Task: estimate the DFT (PBE) result for vacancy-ordered double perovskite Cs2WCl6.
Answer: volume per atom 33 Å3/atom
Measurements on it find a volume of 29.87 Å³/atom (293 K, diffraction).

Q: What does DFT (PBE) give for ordered Co2As0.8P0.2 (R-3m)?
A: The formation energy from the elements is -0.2 eV atom⁻¹.

Q: What does rev-vdW-DF2 give for In2PCl (P-6m2) (remark: doubtful)?
A: The electron effective mass is 0.77 m_e.

Task: estimate the DFT (PBE) result for Ba2AsVO6 (Pm) (on the lattice of Ba2SbVO6).
Answer: N(E_F) 0.183 states/eV per atom and DOS spin polarization near E_F 71.17 %